First-principles data

chalcopyrite CuInSe2 (I-42d), (110) face, slab thickness = 8.1 Å by LDA -> electron affinity 4.67 eV; vs measured: CuInSe2 (chalcopyrite, I-42d): electron affinity = 4.6 eV (p-type)
Ca2OsH6 (Fm-3m), (111) face, slab thickness = 16.5 Å by PBEsol -> electron affinity 1.24 eV
SiCO4 (C222_1), (110) face, slab thickness = 9.0 Å by PBE -> electron affinity 4.25 eV
CaBe2CS (P3m1), (11-20) face, slab thickness = 3.4 Å by WC -> electron affinity 1.20 eV
Hf2S3O (P2_1), (001) face, slab thickness = 13.1 Å by HSE06@PBE -> electron affinity 3.45 eV
LiBeAs (P4/nmm), (100) face, slab thickness = 11.3 Å by r2SCAN+D3(BJ) -> electron affinity 2.77 eV
MgCd4STe4 (Cm), (010) surface, 4.6 Å film by r2SCAN -> electron affinity 3.28 eV
InGaO3 (R-3), (0001) face, slab thickness = 9.4 Å by PBEsol -> electron affinity 4.51 eV
GaPO4 (I-4), (100) face, slab thickness = 7.4 Å by SCAN -> electron affinity 5.30 eV
InGaSe2 (P-3m1), sheet, 3 layers by LDA (remark: doubtful) -> electron affinity 4.86 eV
wurtzite AlN, (11-20) face, slab thickness = 4.7 Å by HSE06@PBE -> electron affinity 3.01 eV; vs measured: AlN (wurtzite, P63mc): electron affinity = 1.9 eV (298 K)
stishovite (SiO2), (110) face, slab thickness = 15.0 Å by RPBE -> electron affinity 4.01 eV; vs measured: SiO2 (phase not stated): electron affinity = 0.9 eV
ZnTe (F-43m), (110) face, slab thickness = 10.9 Å by HSE06@PBE -> electron affinity 3.29 eV; vs measured: ZnTe (F-43m): electron affinity = 3.53 eV
GeBiSbTe4 (R3m), two-dimensional crystal, number of layers: 2 by r2SCAN+rVV10 (remark: doubtful) -> electron affinity 4.26 eV
Mo2Se3Te (Cm), two-dimensional crystal, 1 monolayer by PBE+D3(BJ) (remark: doubtful) -> electron affinity 3.55 eV
trigonal Te, (0001) face, slab thickness = 6.0 Å by r2SCAN -> electron affinity 5.55 eV; vs measured: Te (P3121): electron affinity = 4.6 eV
chalcopyrite MgSiAs2, (110) face, slab thickness = 6.3 Å by r2SCAN -> electron affinity 4.73 eV
PtSSe (P2_1/m), two-dimensional crystal, number of layers: 2 by r2SCAN+D3(BJ) -> electron affinity 4.67 eV
CdHgTe2 (P3m1), (11-20) face, slab thickness = 7.0 Å by PW91 -> electron affinity 3.80 eV
Bi2Te2S (R-3m), two-dimensional crystal, number of layers: 3 by HSE06@PBE -> electron affinity 4.45 eV
Sn5S7Se3 (Cm), two-dimensional crystal, number of layers: 2 by PBE+D3(BJ) (remark: doubtful) -> electron affinity 5.29 eV
B2NP (R3m), (11-20) face, slab thickness = 8.7 Å by HSE06@PBE -> electron affinity 4.11 eV
Cd2SnO4 (Pbam), (010) face, slab thickness = 14.9 Å by r2SCAN -> electron affinity 5.08 eV
WSSe (Pm), two-dimensional crystal, 1 monolayer by PBE+D3(BJ) (remark: doubtful) -> electron affinity 3.24 eV
LiScO2 (P4_12_12), (001) face, slab thickness = 9.9 Å by LDA -> electron affinity 1.92 eV
InGa2N3 (Cmc21), (100) surface, 9.9 Å film by revPBE+D3(BJ) -> electron affinity 4.64 eV
Al2PAs (R3m), (11-20) face, slab thickness = 7.9 Å by r2SCAN -> electron affinity 4.24 eV
wurtzite CdSe, (10-10) face, slab thickness = 14.9 Å by PBEsol -> electron affinity 4.67 eV; vs measured: CdSe (P63mc): electron affinity = 4.95 eV (approximate value)
BiIr2NbS8, neutral iridium vacancy (site 2 of 2) in a sheet, 36-atom supercell by r2SCAN -> electron affinity 5.67 eV
WMoSe4 (Pmma), two-dimensional crystal, number of layers: 2 by PBE+D3(BJ) -> electron affinity 3.89 eV
SnF2 (Fm-3m), (111) face, slab thickness = 13.4 Å by LAK -> electron affinity 1.84 eV
CdMgTe2 (P3m1), (11-20) face, slab thickness = 4.6 Å by LDA -> electron affinity 3.18 eV